DFT results

hafnium(IV) nitride in C2/m, no. 12 by the learned potential PET-MAD, at its own relaxed structure and not DFT's -> MLIP-relaxed volume 13.03 Å³/atom, ML-potential energy of formation for structures optimised with the same potential -1.893 eV/atom, MLIP energy above competing phases (MLIP-relaxed structures) -85 meV atom⁻¹ [measured: Hf3N4 (I-43d): volume 10.75 Å³/atom (diffraction)]
Nb₂CeSb₄ in P4/nmm, no. 129 by the learned potential PET-OMATPES, at its own relaxed structure and not DFT's -> MLIP-relaxed volume 24.66 Å³/atom, ML-potential energy of formation for structures optimised with the same potential -0.406 eV/atom, MLIP energy above competing phases (MLIP-relaxed structures) 239 meV atom⁻¹
Pt₅Sr₃Ba in R3m, no. 160 by the learned potential PET-MAD, at its own relaxed structure and not DFT's -> MLIP-relaxed volume 23.25 Å³/atom, ML-potential energy of formation for structures optimised with the same potential -0.689 eV/atom, MLIP energy above competing phases (MLIP-relaxed structures) 236 meV atom⁻¹
Zn₄Ir in C2/c, no. 15 by the learned potential PET-MAD, at its own relaxed structure and not DFT's -> MLIP-relaxed volume 13.79 Å³/atom, ML-potential energy of formation for structures optimised with the same potential -0.275 eV/atom, MLIP energy above competing phases (MLIP-relaxed structures) 4 meV atom⁻¹
WScP₂ in Pmmn, no. 59 by the learned potential PET-MAD, at its own relaxed structure and not DFT's -> MLIP-relaxed volume 16.63 Å³/atom, ML-potential energy of formation for structures optimised with the same potential -0.906 eV/atom, MLIP energy above competing phases (MLIP-relaxed structures) 150 meV atom⁻¹
LaHfSbO5 in P21/c by the learned potential PET-MAD, at its own relaxed structure and not DFT's -> MLIP-relaxed volume 15.16 Å³/atom, ML-potential energy of formation for structures optimised with the same potential -2.938 eV/atom, MLIP energy above competing phases (MLIP-relaxed structures) 158 meV atom⁻¹
In₃YO₆ in Ia-3, no. 206 by the learned potential PET-MAD, at its own relaxed structure and not DFT's -> MLIP-relaxed volume 13.58 Å³/atom, ML-potential energy of formation for structures optimised with the same potential -2.325 eV/atom, MLIP energy above competing phases (MLIP-relaxed structures) 39 meV atom⁻¹
Au₅Ta in P-3m1, no. 164 by the learned potential PET-MAD, at its own relaxed structure and not DFT's -> MLIP-relaxed volume 17.76 Å³/atom, ML-potential energy of formation for structures optimised with the same potential 0.016 eV/atom, MLIP energy above competing phases (MLIP-relaxed structures) 73 meV atom⁻¹
Ba2ScCrN4 in C2/m by the learned potential PET-OMATPES, at its own relaxed structure and not DFT's -> MLIP-relaxed volume 17.92 Å³/atom, ML-potential energy of formation for structures optimised with the same potential -1.197 eV/atom, MLIP energy above competing phases (MLIP-relaxed structures) 169 meV atom⁻¹
ZnRhW₂ in F-43m, no. 216 by the learned potential PET-MAD, at its own relaxed structure and not DFT's -> MLIP-relaxed volume 14.89 Å³/atom, ML-potential energy of formation for structures optimised with the same potential 0.125 eV/atom, MLIP energy above competing phases (MLIP-relaxed structures) 378 meV atom⁻¹
Au2ZrTiO5 in Cm by the learned potential PET-MAD, at its own relaxed structure and not DFT's -> MLIP-relaxed volume 13.51 Å³/atom, ML-potential energy of formation for structures optimised with the same potential -1.936 eV/atom, MLIP energy above competing phases (MLIP-relaxed structures) 457 meV atom⁻¹
Bi₄Pd₈Sc₃ in Fm-3m, no. 225 by the learned potential PET-MAD, at its own relaxed structure and not DFT's -> MLIP-relaxed volume 19.24 Å³/atom, ML-potential energy of formation for structures optimised with the same potential -0.564 eV/atom, MLIP energy above competing phases (MLIP-relaxed structures) 154 meV atom⁻¹